First-principles data

| crystal | space group | case | functional | remark | result | lab value |
|---|---|---|---|---|---|---|
| C11b TaNi$_{2}$ | - | at 3 gigapascals | PET-OMAD-S (machine-learned potential) | - | volume 12.6 A^3/atom | TaNi2 (I4/mmm) at ambient pressure: volume = 13.23 Å³/atom (diffraction) |
| monoclinic Cd$_{3}$Mg$_{3}$S$_{5}$Se | Cm, no. 8 | - | PBEsol | - | volume 24.2 A^3/atom | - |
| BaSrTiPbO6 | Pmm2 | - | SevenNet-0 (machine-learned potential) | - | formation energy -2.42 eV atom⁻¹ | - |
| orthorhombic EuCd$_{2}$Ag$_{3}$ | Cmmm, no. 65 | at the lattice parameters of EuAg$_{3}$Au$_{2}$ | PBEsol | - | net magnetization 1.18 μ_B/atom | - |
| hexagonal Cu$_{3}$Ge | P$\bar{6}$m2, no. 187 | - | RPBE | - | volume 14.0 A^3/atom | - |
| hexagonal La$_{2}$MoN$_{2}$O$_{2}$ | P$\bar{6}$m2, no. 187 | at 6 gigapascals | PBEsol | - | density of states within about 0.2 eV of the Fermi energy 0.317 states/eV per atom; largest local magnetic moment (spin contribution) 0.754 μ_B | - |
| tetragonal In$_{6}$P$_{3}$As$_{2}$Sb | P$\bar{4}$m2, no. 115 | - | PBEsol | doubtful | second-order elastic constant C$_{44}$ 34.81 GPa; Poisson's ratio (Voigt–Reuss–Hill average) 0.312; empirically estimated Vickers hardness 3.771 GPa; polycrystalline P-wave velocity 4.169 km/s; v$_{t}$ (polycrystal) 2.181 km/s; Debye temperature from elastic constants 239.9 K | - |
| orthorhombic ordered Ba$_{0.5}$Sr$_{0.5}$RuO$_{3}$ | Imm2, no. 44 | - | PBEsol | doubtful | largest local magnetic moment (spin contribution) 1.140 μ_B | - |